Calculated properties

G0W0 with spin-orbit coupling gives orthorhombic Pb3Hf2S7 (Cmc21) a calculated band gap of 2.22 eV.
r2SCAN predicts that hexagonal MgCu2Ge (P63/mmc) has a calculated band gap of 0.00 eV.
r2SCAN predicts that V2RuSi (F-43m) has a calculated band gap of 0.00 eV.
r2SCAN+U predicts that triclinic Bi17W3O33 (P1) has a calculated band gap of 1.38 eV.
HSE06 predicts that orthorhombic GdAsO (Imm2) has a calculated band gap of 0.00 eV.
r2SCAN+rVV10 gives Cs2HgSnTe4 (Fddd) a calculated band gap of 1.11 eV.
HSE06 gives monoclinic SrMn4Be10As10 (C2/m) a calculated band gap of 0.78 eV.
HSE06 gives tetragonal PtGeO4 (I41md) a calculated band gap of 2.76 eV.
G0W0 with spin-orbit coupling predicts that orthorhombic Hg2GeTe4 (P212121) has a calculated band gap of 0.58 eV. As measured, Hg2GeTe4 (I-4) has a band gap of 0.4 eV (polycrystal, Goldsmid-Sharp estimate from the measured Seebeck maximum).
r2SCAN predicts that orthorhombic silver niobate (Pbcm) has a calculated band gap of 2.09 eV. Measurements on it find a band gap of 2.8 eV (polycrystal, UV-vis absorption).
r2SCAN+rVV10 gives monoclinic Sr2PaP3 (C2/m) (without spin polarization) a calculated band gap of 1.13 eV.
HSE06 predicts that triclinic Ca4CoHf6Ti5O27F (P1) has a calculated band gap of 4.43 eV.